DFT results

Compound  Space group  Case  Theory  Remark  Result  experimental value
rhombohedral InAu2Sb  R-3m  uniaxial strain ε = +1.6% along [1-100]  PET-OMat-S (machine-learned potential)  doubtful: it relaxed to a cell whose proportions differ from the given one's by over 8%  lowest Γ-point phonon frequency excluding acoustic modes (imaginary reported as negative) 70.64 cm^-1  -
Zn2RuGa3  R-3m  -  LDA  -  cell volume per atom 15 Å³ per atom  -
MgO  -  uniaxial strain ε = +1.5% along [111]  HSE06  -  cell volume per atom 9 Å³ per atom  unstrained MgO (Fm-3m): volume 9.34 Å³/atom (diffraction)
La6AsPSe4  C2/m  -  PBEsol  -  N(E) within ~0.4 eV of EF 0.486 states/eV per atom  -
cubic ZrCu4Al  F-43m  -  rev-vdW-DF2  -  N(E) within ~0.2 eV of EF 0.624 states/eV per atom  -
rhombohedral SrMgAg2  R-3m  -  HSE06  without LO-TO splitting  highest Γ-point phonon frequency 235 cm^-1  -
tetragonal Mg3BN3  P4/mmm  under 4 GPa pressure  r2SCAN  -  cell volume per atom 10 Å³ per atom  Mg3BN3 (P63/mmc) at ambient pressure: volume 12.46 Å³/atom (diffraction)
GeSi2  Imma  +0.5% uniaxial strain along [010]  HSE06  -  theoretical bandgap 1.0 eV  -